Computed values

| Crystal | Symmetry | Case | Theory | Remark | Result | experiment |
|---|---|---|---|---|---|---|
| Pb4Sn3S6Se | Cm | ε_[010] = +2%, uniaxial | HSE06 hybrid DFT | - | lattice constant b 4.271 Å; density 6.498 g/cm³; mean distance to the nearest neighbour 2.793 Å | - |
| Li2Au2SeS | C2/m | - | HSE06 hybrid DFT | doubtful: two programs disagree under PBEsol | lattice constant b 4.626 Å; lattice constant c 11.70 Å | - |
| C14H8Hg2I4S6 | P-1 | - | HSE06+D3 | doubtful: the cell may not be fully relaxed | lattice constant b 8.341 Å; lattice constant c 10.57 Å | a = 7.863, b = 8.193, c = 10.465 Å (single crystal, 100 K, single-crystal X-ray diffraction, on the paper's own axes) |
| Si5S6 | C2/m | ε_[100] = +1.6%, uniaxial | r2SCAN meta-GGA | doubtful | lattice constant b 10.68 Å; lattice constant c 6.290 Å; mean distance to the nearest neighbour 2.337 Å; shortest distance from Si to its first shell of neighbours 2.322 Å; longest distance from Si to its first shell of neighbours 2.847 Å | - |
| C30H32N2O2 | P-1 | - | r²SCAN+D3(BJ) | doubtful: two programs disagree under rVV10 | lattice constant b 8.137 Å | - |
| SrH4O2Br2 | C2/m | - | DFT (PBEsol) | - | lattice constant b 9.308 Å; lattice constant c 4.520 Å; density 2.520 g/cm³; mean distance to the nearest neighbour 1.440 Å; β of the conventional cell 113.5 ° | - |
| C18H10Cl2N2O4 | P21/c | - | r²SCAN+D3(BJ) | doubtful: two programs disagree under rVV10 | lattice constant b 3.742 Å | - |
| S | Pnnm | - | r²SCAN+D3(BJ) | - | lattice constant b 9.113 Å; lattice constant c 14.53 Å; density 2.085 g/cm³; mean distance to the nearest neighbour 2.049 Å; shortest distance from S to its first shell of neighbours 2.048 Å; longest distance from S to its first shell of neighbours 2.052 Å | a = 4.725, b = 9.104, c = 14.532 Å (diffraction, on the paper's own axes), density 2.04 g/cm³ (cyclododecasulfur (S12), orthorhombic, single crystal) |
| C34H42N6NiS4 | P-1 | at p = 2 GPa | r²SCAN+D3(BJ) | doubtful: two programs disagree under rVV10 | lattice constant b 8.087 Å; lattice constant c 15.83 Å | - |
| C20H14N2O8 | P-1 | - | r²SCAN+D3(BJ) | - | lattice constant b 10.01 Å; lattice constant c 12.22 Å; density 1.647 g/cm³; mean distance to the nearest neighbour 1.142 Å; longest distance from O to its first shell of neighbours 1.247 Å | a = 10.261, b = 12.294, c = 3.775 Å (single crystal, 296 K, single-crystal diffraction, on the paper's own axes) |
| C4H10Se | P1 | +1% (010) biaxial strain | r²SCAN+D3(BJ) | doubtful | lattice constant b 5.273 Å; lattice constant c 10.68 Å | - |
| C28H22O2S4 | P21/c | at p = 0.5 GPa | r²SCAN+D3(BJ) | doubtful: two programs disagree under rVV10 | lattice constant b 5.430 Å | C28H22O2S4 (P21/c): a = 10.771, b = 5.514, c = 20.877 Å (single crystal, 293 K, single-crystal X-ray diffraction, on the paper's own axes) |
| PbS2O8 | C2/m | - | r²SCAN+rVV10 | doubtful: two programs disagree under rev-vdW-DF2 | lattice constant b 6.087 Å | - |
| trifluoroarsine | Ama2 | - | HSE06+D3 | doubtful: two programs disagree under rev-vdW-DF2 | lattice constant b 7.453 Å; lattice constant c 5.111 Å | - |
| C14H8N2 | P21 | - | r²SCAN+D3(BJ) | - | lattice constant b 11.29 Å; mean distance to the nearest neighbour 1.147 Å; β of the conventional cell 93.61 °; shortest distance from H to its first shell of neighbours 1.078 Å; longest distance from H to its first shell of neighbours 1.082 Å | a = 3.78, b = 11.368, c = 12.089 Å (single crystal, 173 K, single-crystal diffraction, on the paper's own axes) |
| CdRuGa | Cmcm | - | r2SCAN meta-GGA | doubtful | lattice constant b 10.35 Å; mean distance from the Cd site to its 14 nearest neighbours 3.033 Å | - |
| Mn3NP | Cmcm | without spin polarization | r2SCAN meta-GGA | doubtful | lattice constant b 9.708 Å | - |
| PdGa2F8 | C2/m | - | rev-vdW-DF2 | doubtful | lattice constant b 5.278 Å; lattice constant c 4.855 Å | - |
| monoclinic benzene (C6H6) | P21/c | at p = 0.5 GPa | HSE06+D3 | - | lattice constant b 5.475 Å; density 1.188 g/cm³; mean distance to the nearest neighbour 1.083 Å; shortest distance from H to its first shell of neighbours 1.082 Å; longest distance from H to its first shell of neighbours 1.083 Å | - |
| C17H22B10 | P-1 | at 1 GPa | rVV10 | - | lattice constant b 11.52 Å; density 1.338 g/cm³; mean distance to the nearest neighbour 1.170 Å; shortest distance from B to its first shell of neighbours 1.178 Å; longest distance from B to its first shell of neighbours 1.190 Å | C17H22B10 (P-1): a = 6.971, b = 11.76, c = 12.98 Å (single crystal, 293 K, single-crystal X-ray diffraction, on the paper's own axes) |
| C24H18N6 | P-1 | at p = 1.5 GPa | r²SCAN+D3(BJ) | - | lattice constant b 8.144 Å; density 1.531 g/cm³; mean distance to the nearest neighbour 1.153 Å; shortest distance from C to its first shell of neighbours 1.079 Å; longest distance from C to its first shell of neighbours 1.489 Å; change in volume -8.938 % | C24H18N6 (P-1): a = 6.899, b = 8.655, c = 9.67 Å (single crystal, 298 K, single-crystal X-ray diffraction, on the paper's own axes) |
| C16H12N8Te2 | P-1 | - | r²SCAN+D3(BJ) | doubtful: two programs disagree under rVV10 | lattice constant b 7.697 Å | - |
| C13H10N4S5 | C2 | - | r²SCAN+D3(BJ) | - | lattice constant b 5.634 Å; lattice constant c 6.629 Å; density 1.625 g/cm³; mean distance to the nearest neighbour 1.234 Å; β of the conventional cell 99.60 °; shortest distance from N to its first shell of neighbours 1.018 Å | - |
| Ga2PN | Amm2 | - | r²SCAN+rVV10 | doubtful: two programs disagree under rev-vdW-DF2 | lattice constant b 6.106 Å | - |